Simulation summary

Formula & Symmetry & System & Functional & Remark & Result & experiment \\
\hline
σ-Ta2Al & - & - & AM05 & - & formation enthalpy -0.2 eV atom⁻¹ & formation enthalpy = -34.2 kJ/mol (298 K, Knudsen effusion mass spectrometry) \\
cubic barium stannate & - & - & r2SCAN0 & - & θD 536 K & Debye temperature = 522 K (polycrystal, 95% dense, from elastic constants, ultrasonic pulse-echo sound speeds) \\
rock-salt vanadium nitride & - & - & DFT-PBE & - & compressional wave velocity vp 9.21 km/s; shear-wave speed 5.02 km/s; θD 805 K & Debye temperature = 420 K (B1, calorimetric, computed per mole of metal atoms only, low-temperature specific heat) \\
Li2TiGeO5 & P4/nmm & - & r2SCAN+D3 & - & mean atomic volume 11 Å³ per atom & - \\
cubic potassium & Im-3m & - & rVV10 & - & compressional wave velocity vp 2.49 km/s; shear-wave speed 1.14 km/s; θD 86.5 K & longitudinal speed of sound = 2600 m/s, or 2.6 km/s (bcc, 293 K), transverse speed of sound = 1230 m/s (bcc), Debye temperature = 100 K (approximate value) \\
Bi12GeO20 & I23 & on the r2SCAN structure & G₀W₀@r2SCAN, plus r2SCAN's shift by spin-orbit coupling & - & computed smallest direct gap 3.77 eV & - \\
brucite Mg(OH)2 & P-3m1 & - & rev-vdW-DF2 & - & computed smallest direct gap 4.37 eV & - \\
monoclinic chromium tetraphosphide & C2/c & - & HSEsol & in its own antiferromagnetic order & total magnetic moment per atom 0.0 μ_B/atom & - \\
covellite copper(II) sulfide & P63/mmc & - & RPBE & - & mean atomic volume 18 Å³ per atom & volume = 17.01 Å³/atom (diffraction) \\
monazite europium phosphate & - & - & HSEsol & - & formation enthalpy -3.0 eV atom⁻¹ & formation enthalpy = -1870 kJ/mol, or -3.231 eV/atom (powder, 298 K, oxide melt solution calorimetry) \\
GdAgGe & P-62m & - & DFT-PBE & - & site-resolved spin magnetic moment of Gd 6.98 μB & - \\
tetragonal cerium vanadate & I41/amd & - & PBE+U & - & mean atomic volume 15 Å³ per atom & volume = 14.73 Å³/atom (diffraction) \\